* layered perovskite Sr2TiO4, -0.75% isotropic strain within the (100) plane: B3LYP computed E_gap 3.8 eV [expt.: unstrained Sr2TiO4 (I4/mmm): band gap = 3.52 eV (powder, 295 K, diffuse reflectance)]
* AlN: HSE06@PBE computed E_gap 5.5 eV [expt.: band gap = 6.2 eV (adamantine, 300 K)]
* orthorhombic PdCo2Si6 [Immm, orthorhombic]: LAK computed E_gap 0.0 eV
* NaLiO [P63/mmc]: PBE0@PBE computed E_gap 5.1 eV
* orthorhombic ordered ZrSe0.5S0.5 [Imm2, orthorhombic], same cell size and shape as Ti2SeS: PBEsol computed E_gap 0.0 eV
* monoclinic ordered Mg0.25Zn0.75O [Cm, monoclinic]: HSE06 computed E_gap 3.1 eV [expt.: Mg0.25Zn0.75O (alloy, P63mc): band gap = 3.83 eV (film, optical absorption)]
* 1T-HfSe2: PBE+D3(BJ) computed E_gap 0.2 eV [expt.: band gap = 1.1 eV]
* orthorhombic Li8TiGeO8 [Amm2, orthorhombic]: PBEsol0 computed E_gap 6.9 eV
* InNbO2S2 [P21], +1.6% biaxial strain in the (001) plane: LDA computed E_gap 1.4 eV
* trigonal ordered In0.5Ga0.5P [P3m1, trigonal], +1.8% [1-100]/[11-20] shear strain: GW (G0W0@PBEsol) computed E_gap 1.3 eV [expt.: unstrained In0.5Ga0.5P (alloy, F-43m): band gap = 1.9 eV (295 K)]
* trigonal ordered In0.5Ga0.5CuO2 [P-3m1, trigonal]: GW (G0W0@PBE) computed E_gap 1.6 eV
* W2MoS4Se2, sheet, +1% biaxial strain in its plane: HSE06@PBE computed E_gap 2.2 eV